Calculated properties

Pb4SnSeTe4 (space group Imm2, no. 44); PET-MAD-S 1.6 (machine-learned potential); atomic volume: 33.6 Å3/atom
3C-SiC (space group F-43m); GGA-PBEsol; atomic volume: 10.3 Å3/atom; vs experiment: volume 10.35 Å³/atom (diffraction)
Pb2ZrTiO6 (space group Amm2, no. 38), (010) facet, film thickness 4.0 Å; DFT-LDA; E_vac − E_CBM: 4.07 eV
hcp Ag (space group P63/mmc); vdW-DF-C09; average DOS within approximately ±0.2 eV of the Fermi level: 0.280 states/eV per atom; average band velocity magnitude at E_F: 13.48 10⁵ m/s
alpha-Si3N4, neutral nitrogen monovacancy (site 2 of 4), supercell of 28 atoms; TPSS; calculated largest gap near E_F: 2.407 eV; calculated energy separation between the highest filled and lowest empty states: 0.000 eV; vs experiment: undoped Si3N4 (P31c): optical gap 5.6 eV (powder, diffuse reflectance edge)
Na3AgIn2 (space group Fd-3m), Cd substituting for Ag, 1 in 4; GGA-PBEsol; substitution energy E_sub: 0.04 eV
Mo2CuNiAl8 (space group P4/mmm, no. 123); DFT-LDA; average DOS within approximately ±0.4 eV of the Fermi level: 0.189 states/eV per atom
ScGaN2 (space group P3m1); r2SCAN meta-GGA; E_form: -1.22 eV per atom
NiIrGe (space group P4/nmm, no. 129), cobalt replacing nickel, doped with 12.5% cobalt; GGA-PBEsol; lattice constant a: 3.595 Å; c lattice constant: 6.062 Å; average nearest-neighbor distance at the 12-coordinate dopant site: 2.556 Å; volumetric strain based on volume per atom: 0.052 %
Mg2SnBr6, sheet; PBE0@PBE; calculated largest gap near E_F: 4.492 eV; calculated energy separation between the highest filled and lowest empty states: 4.492 eV
MgCd3S2Se2 (space group Cm); PET-MAD-S 1.6 (machine-learned potential); E_form: -0.98 eV per atom
Ga3Se2S (space group Cm, no. 8), 2D sheet, 1 layer thick; PBE+D3(BJ); mean nearest-neighbour (NN) spacing: 2.418 Å; separation of the outermost nuclei along the surface normal: 4.927 Å; lattice constant a: 3.727 Å; cell length b: 19.29 Å
SnF4 (space group I4/mmm, no. 139); rev-vdW-DF2; atomic volume: 13.4 Å3/atom; vs experiment: volume 13.01 Å³/atom (diffraction)
BAs (space group P63/mmc, no. 194); rVV10; atomic volume: 19.0 Å3/atom; vs experiment: BAs (F-43m): volume 13.63 Å³/atom (diffraction)
Sn3PtSe4S4 (space group C2/m, no. 12); GGA-PBEsol (remark: doubtful: the gap is so narrow that the bands may be inverted); average electron effective mass: 0.53 m0
TaInS2 (space group P-6m2, no. 187), (11-20) facet, film thickness 9.8 Å; GGA-PBEsol; surface energy σ: 1.23 J m-2